Calculated properties

In the lab, unstrained H2CdO2 (Cm) shows a volume of 9.85 Å³/atom (diffraction). We ran PET-OMAD-S+D3(BJ) (machine-learned potential) on beta-H2CdO2 (-2.4% isotropic strain within the (0001) plane) and found that its volume per atom is 9.2 Å³ per atom.
When GaAuC2O6 (#148) is calculated with LDA, the electron band mass is 0.79 m_0.
When a sheet of Sn3CaO4 is calculated with HSE06@PBE (remark: doubtful), the ionization potential (IP) is 4.31 eV.
We ran rVV10 on GaTa2C MAX phase (#194) and found that its N(E) within ~0.2 eV of E_F is 0.404 states/eV per atom.
We ran PBE on WZrK2O6 (#123) (sheared by +1.5% between the [110] and [001] axes) and found that its N(E) within ~0.2 eV of E_F is 0.093 states/eV per atom.
We ran CHGNet 0.3.0 (machine-learned potential) on CsSnF3 (Pm-3m) and found that its arithmetic mean of the Voigt and Reuss shear moduli is 11.12 GPa, its Hill Young's modulus E_H is 29.58 GPa, its stiffness matrix element C11 is 58.92 GPa, its stiffness matrix element C12 is 14.19 GPa, its stiffness matrix element C44 is 6.68 GPa and its ν (Hill average) is 0.331.
When SiH (#164) (-1% isotropic strain within the (0001) plane) is calculated with r2SCAN+D3(BJ), the E(ε) − E(0) is 1.600 meV/atom and the direction-averaged in-plane stress σ_ip (positive for tension) is -1.547 GPa.
We ran r2SCAN on TiSiO4 (titanium orthosilicate) (#186) (using the SnSiO4 cell parameters) and found that its nearest-neighbor distance averaged over all atoms is 1.691 Å and its average distance from the Ti site to its 4 nearest neighbors is 1.851 Å.
When Al8NAs4Sb3 (#156) is calculated with BLYP, the N(E) within ~0.4 eV of E_F is 0.072 states/eV per atom.
We ran PBEsol on Sc2AlN3 (Immm) (+1.5% biaxial strain in the (001) plane) and found that its hole effective mass (harmonic mean over directions) is 0.429 m_0, its E(ε) − E(0) is 6.928 meV/atom and its direction-averaged in-plane stress σ_ip (positive for tension) is 7.240 GPa.
When ordered Hf0.2Ti0.8Se2 (#164) (+2.4% isotropic strain within the (0001) plane) is calculated with SCAN, the N(E) within ~0.4 eV of E_F is 0.212 states/eV per atom.
When Cd2OSe (#166) is calculated with PBEsol, the ρ_calc is 7.645 g/cm³, the nearest-neighbor distance averaged over all atoms is 2.522 Å, the a-axis length is 3.656 Å, the c is 18.00 Å and the average distance from the Cd site to its 3 nearest neighbors is 2.445 Å.
When CsSnI3 (cesium tin iodide) (#221) (using the CsGeI3 cell parameters) is calculated with PBEsol, the nearest-neighbor distance averaged over all atoms is 3.160 Å and the average distance from the Sn site to its 6 nearest neighbors is 2.918 Å.
We ran LDA on Ni2Al5 (R-3m) (+0.8% biaxial strain in the (0001) plane) and found that its (0001) out-of-plane strain is -0.407 %.
We ran PBE+U on K2NaMnF6 (I4/mmm) and found that its net magnetic moment μ is 0.40 μB/atom.
When YLuO3 (P3m1) is calculated with GW (G₀W₀@PBE) (remark: doubtful: the result may have an error that comes from the set-up or the analysis), the calculated minimum direct band gap is 4.460 eV.
We ran PBE on Al7Au3Lu (#167) (uniaxial strain ε = -1% along [11-20]) and found that its N(E) within ~0.4 eV of E_F is 0.196 states/eV per atom, its E(ε) − E(0) is 0.722 meV/atom and its σ (uniaxial, tension positive) is -1.320 GPa.
When InAlAg2Te4 (#82) is calculated with PET-MAD-S 1.6 (machine-learned potential), the arithmetic mean of the Voigt and Reuss shear moduli is 13.99 GPa, the Hill Young's modulus E_H is 37.87 GPa, the stiffness matrix element C11 is 54.55 GPa, the stiffness matrix element C12 is 38.22 GPa, the stiffness matrix element C13 is 37.38 GPa and the stiffness matrix element C33 is 51.86 GPa.
When LiNiO2 (lithium nickel oxide) (#12) (+4.5% isotropic strain within the (100) plane) is calculated with MACE-MPA-0 (machine-learned potential), the E(ε) − E(0) is 20.46 meV/atom and the direction-averaged in-plane stress σ_ip (positive for tension) is 6.384 GPa.
We ran PBE+D3(BJ) on VSn2Se3Te3 (#156) and found that its E_form is -0.26 eV per atom.
We ran PBEsol on ordered Cd0.25Zn0.75O (#8) (+1% isotropic strain within the (100) plane) (remark: doubtful: the gap is so narrow that the bands may be inverted) and found that its electron band mass is 0.07 m_0.
When NbP (I41md) is measured, the highest zone-centre phonon is 391 cm⁻¹ (single crystal, Raman at room temperature). We ran PBEsol on NbP (niobium phosphide) (#194) (remark: without LO-TO splitting) and found that its highest-frequency Γ mode without LO–TO splitting is 396 cm⁻¹.
We ran GFN1-xTB (tight binding) on ordered AlP0.5As0.5 (#156) and found that its lowest Γ-point phonon frequency excluding acoustic modes (imaginary reported as negative) is 44.23 cm⁻¹.
When Cr2Ti (P63/mmc) is measured, the volume is 14.05 Å³/atom (diffraction). When C14 Cr2Ti (#194) is calculated with SevenNet-0 (machine-learned potential), the volume per atom is 13.4 Å³ per atom.